Calculations on the (3-1-21) surface plane of Ti6Ru7Be in R-3 with r2SCAN yield an electron work function of 4.00 eV. Calculations on the (210) surface plane of Ti4Ni5Sb5 in I-4 (without spin polarization) with r2SCAN yield an electron work function of 4.27 eV. With r2SCAN, we obtain for the (110) surface plane of Ta9Au2 in I4/mmm an electron work function of 4.70 eV. Calculations on the (0001) surface plane of Hf4Ta2Sn3C4 in P6_3/mmc with r2SCAN yield an electron work function of 5.06 eV. With r2SCAN, we obtain for the (211) surface plane of La2Si in I4/mcm an electron work function of 2.78 eV. With r2SCAN, we obtain for the (02-21) surface plane of Mg2Ni3Cu in R-3m (without spin polarization) an electron work function of 4.17 eV. With r2SCAN, we obtain for the (110) surface plane of W2Al3Si in C222_1 an electron work function of 4.14 eV. Calculations on the (11-20) surface plane of V5Mn4Fe2 in R-3m with r2SCAN yield an electron work function of 4.53 eV. Calculations on the (10-12) surface of Mg2ZrN2 in P-3m1 with r2SCAN+rVV10 yield an electron work function of 2.77 eV. Calculations on the (112) surface plane of BaPdPtIn2 in P4/nmm with r2SCAN yield an electron work function of 3.40 eV. With r2SCAN+rVV10, we obtain for the (21-31) surface plane of Th5Bi3 in P6_3/mcm an electron work function of 3.41 eV. Calculations on the (001) surface plane of Zr4MoGe3 in I4/mcm with LDA yield an electron work function of 4.06 eV. With r2SCAN, we obtain for the (010) surface plane of TaAu2 in Cmcm an electron work function of 4.78 eV. Calculations on the (011) surface plane of MgCoGa4 in Pmma (without spin polarization) with r2SCAN+rVV10 yield an electron work function of 3.89 eV. Calculations on the (112) surface plane of LaPd5Hg2 in I4/mmm with r2SCAN yield an electron work function of 3.88 eV. Calculations on the (110) surface plane of orthorhombic ZnSnN2 in Pna2_1 with r2SCAN yield an electron work function of 5.08 eV. Experimentally, ZnSnN2 (Pna21) has a work function of 4.04 eV (film, (001) face, UPS).